Calculated properties

rigid-ion Morse (force field) gives MgO (magnesium oxide) in P4$_2$/mnm (remark: without LO-TO splitting) a highest zone-center phonon of 679 cm⁻¹. As measured, MgO (rocksalt, Fm-3m) has a highest zone-centre phonon of 401 cm⁻¹ (powder, IR absorption).

MACE-MPA-0 (machine-learned potential) predicts that zirconium nickel silicide (ZrNiSi$_4$) in P2/c (remark: without LO-TO splitting) has a highest zone-center phonon of 378 cm⁻¹.